First-principles data

| Crystal | Symmetry | System | Method | Remark | Result | observed |
|---|---|---|---|---|---|---|
| Bi2Se3 | P21/m, #11 | - | PBEsol | - | cell volume per atom 30.3 Å³ per atom | Bi2Se3 (R-3m): volume = 28.38 Å³/atom (diffraction) |
| In2Se5 | Cc, #9 | - | rev-vdW-DF2 | - | calculated band gap 0.87 eV | - |
| NbNi6Si | P4/mmm, #123 | - | MS0 | - | DOS within ~0.2 eV of EF 0.561 states/eV per atom | - |
| Cu5Co7 | P3m1, #156 | on the lattice of Ru5Co7 | r2SCAN | - | total magnetic moment per atom 1.06 Bohr magnetons per atom | - |
| PdCrO4 | Cmmm | spins up-up-down | HSE06 | - | largest on-site spin moment 1.947 μB | - |
| C8H9NSe | P-1, #2 | +1.5% biaxial strain in the (001) plane, other dimensions held | rVV10 | - | me* 1.46 mₑ | - |
| Ta4V3CrFe4 | P2/m | - | r2SCAN | - | Debye temperature derived from elastic moduli 390.4 K | - |
| ordered AgAl0.5In0.5O2 | P2/m, #10 | - | PBEsol | doubtful | one-third of the trace of the high-frequency dielectric tensor 5.897; n∞ (orientational average) 2.428 | - |